| Crystal | Symmetry | System | experiment | Theory | Remark | Highest-frequency Γ mode without LO–TO splitting [cm-1] |
|---|---|---|---|---|---|---|
| hexagonal Co₃NiCu₃Ag | P6̄m2 | - | - | PET-OMat-S (machine-learned potential) | without LO-TO splitting | 270 |
| hexagonal Ag₂O | P3̄m1 | +3% biaxial strain in the (0001) plane | unstrained Ag2O (Pn-3m): highest zone-centre phonon = 540 cm⁻¹ (powder, 300 K, far-infrared absorption) | r2SCAN | without LO-TO splitting | 312 |
| orthorhombic Co₄NiSi₁₀ | Immm | - | - | MACE-MPA-0 (machine-learned potential) | without LO-TO splitting | 368 |
| 4H-SiC | - | at 7.5 GPa | SiC (3-layer polytype, F-43m) at ambient pressure: highest zone-centre phonon = 795 cm⁻¹ (Raman) | GFN1-xTB (tight binding) | without LO-TO splitting | 797 |
| rhombohedral Ge₃Si | R3m | -1.2% biaxial strain in the (11-20) plane | - | SevenNet-0 (machine-learned potential) | without LO-TO splitting | 321 |
| monoclinic SnSiO₄ | P2₁ | - | - | MACE-MPA-0 (machine-learned potential) | without LO-TO splitting | 1037 |
| tetragonal Cu₂Co₂PAs | P4mm | - | - | PET-OMat-S (machine-learned potential) | without LO-TO splitting | 409 |
| cubic RuCrCoSi | F4̄3m | - | - | PBEsol | without LO-TO splitting | 306 |
| CsCl-type TiRu | - | +3% uniaxial strain along [001] | - | r2SCAN | without LO-TO splitting | 222 |
| monoclinic SnC₃O₈ | C2/m | - | - | LDA | without LO-TO splitting | 1096 |
| TiN | Fm-3m | on the lattice of HfN | - | LDA | without LO-TO splitting | 327 |
| orthorhombic Ag₂SiO₃ | Cmcm | - | - | MACE-MPA-0 (machine-learned potential) | without LO-TO splitting | 1006 |